{"formula": "K2Lu2Pb2F", "sg": "I4/mmm", "xc": "r²SCAN", "E_form [eV/atom]": -1.06}
{"formula": "antifluorite Rb2O", "sg": "Fm-3m", "experiment": "formation enthalpy = -337 kJ/mol, or -1.16 eV/atom (cubic, 298 K)", "xc": "r²SCAN", "E_form [eV/atom]": -1.06}
{"formula": "Ca3Pb4Hg3S10", "sg": "Pm", "xc": "r²SCAN", "E_form [eV/atom]": -1.03}
{"formula": "RhPtZn2", "sg": "Fm-3m", "xc": "GGA-PBE", "E_form [eV/atom]": -0.51}
{"formula": "RbUBe4P4", "sg": "P4/mmm", "xc": "r²SCAN", "E_form [eV/atom]": -0.62}
{"formula": "Cs2PdI6", "sg": "I4/mmm", "xc": "GGA-PBE", "E_form [eV/atom]": -0.80}
{"formula": "TbTe", "sg": "Fm-3m", "experiment": "formation enthalpy = -340 kJ/mol, or -1.762 eV/atom (powder, 298 K, EMF of concentration cells)", "xc": "GGA-PBE", "E_form [eV/atom]": -1.31}
{"formula": "Li3MnFe2F12", "sg": "Imm2", "xc": "r2SCAN+U", "E_form [eV/atom]": -2.86}